First-principles data

InAl$_{4}$P$_{5}$ (I$\bar{4}$) by PET-OMAD-S (machine-learned potential) => polycrystalline shear modulus in the Voigt-Reuss-Hill approximation 38.94 GPa, Young's modulus (Voigt–Reuss–Hill average) 100.4 GPa, elastic stiffness constant C$_{11}$ 122.6 GPa, elastic stiffness constant C$_{12}$ 52.72 GPa, elastic stiffness constant C$_{13}$ 61.99 GPa, elastic stiffness constant C$_{33}$ 113.8 GPa
Rb$_{2}$I$_{2}$BrCl (Cm), applied [001]–[010] shear of +1.12% by hybrid DFT (HSE06) => calculated energy band gap 2.96 eV
InSbO$_{2}$ (P6$_{3}$/mmc) by SCAN => D(E) averaged from about 0.2 eV below to about 0.2 eV above E$_{F}$ 0.144 states/eV per atom
Na4H4TeSSe2 (Cm) by hybrid DFT (HSE06) => average volume per atom 20.6 Å³/atom
InN (F-43m), at 2.5 GPa by PET-OMat-S (machine-learned potential) (remark: without LO-TO splitting) => highest Γ-point phonon frequency 448 cm⁻¹ [measured: InN (F-43m): highest zone-centre phonon = 457 cm⁻¹ (film, Raman scattering)]
Mg$_{2}$CdZn$_{2}$Se$_{5}$ (R3m) by PET-OMat-S (machine-learned potential) => formation energy per atom -0.89 eV per atom
Ge$_{13}$C (I$\bar{4}$m2) by mBEEF => D(E) averaged from about 0.4 eV below to about 0.4 eV above E$_{F}$ 0.066 states/eV per atom
Y6BiO12 (R-3), -3% biaxial strain in the (11-20) plane by hybrid DFT (HSE06) => average volume per atom 13.4 Å³/atom
CaAg$_{2}$SiTe$_{4}$ (I$\bar{4}$2m) by PBEsol0 => calculated min. direct gap 2.572 eV
MgGa$_{2}$GeN$_{4}$ (I$\bar{4}$2m) by DFT-PBEsol (remark: doubtful: two programs disagree under PBEsol) => optical anisotropy Δn (n$_{e}$ − n$_{o}$) 0.036
InAlSTe (Pm), under biaxial strain of +1% in the (001) plane by PET-OMAD-S+D3(BJ) (machine-learned potential) => average volume per atom 23.8 Å³/atom
SrMn$_{2}$Bi$_{2}$ (P$\bar{3}$m1) by hybrid DFT (HSE06) (remark: not the ground state) => calculated energy band gap 0.00 eV